r²SCAN+rVV10 run on In7Ta4F24 (No. 2), NM calculation finished: energy of formation = -2.83 eV per atom
rev-vdW-DF2 run on CsSnP (No. 186) finished: volume = 33.5 Å³ per atom
r²SCAN+rVV10 run on LaAgCdP2 (No. 156), gap: HSE06, wavelength: 589, thickness: 500 finished: computed Kane energy of the transition across the least direct gap = 1.80 eV
r2SCAN run on Co4BeGaSi2 (P4/mmm) finished: volume = 10.3 Å³ per atom
r²SCAN+rVV10 run on LiInTeI2 (No. 59) finished: energy of formation = -0.78 eV per atom
r2SCAN run on Lu3Ni2B2N3 (No. 139) finished: net moment = 0.00 μB per atom
PBEsol run on YbAg5 (No. 216) finished: mean linear thermal expansion at 300 K in the full quasi-harmonic approximation by PBEsol = 22.1 10⁻⁶/K, share of the other modes' expansion at 300 K that stiffening modes cancel, by PBEsol = 0.0 %, product of the bulk modulus at 0 K and the squared mean linear expansion at 300 K by PBEsol = 31.7 J/(m³ K²)
rev-vdW-DF2 run on scheelite-type strontium molybdate (No. 88) finished: net moment = 0.00 μB per atom
r²SCAN+rVV10 run on BiSeI (P2/m) finished: volume = 36.2 Å³ per atom [measured: BiSeI (Pnma): volume = 32.34 Å³/atom (293 K, diffraction)]
r²SCAN+rVV10 run on Tl4SnSe3 (No. 140) finished: volume = 27.8 Å³ per atom
r2SCAN run on ZrNbInC (No. 187) finished: energy of formation = -0.67 eV per atom
r²SCAN+rVV10 run on Ag3GaBr4 (No. 221) finished: energy of formation = -0.41 eV per atom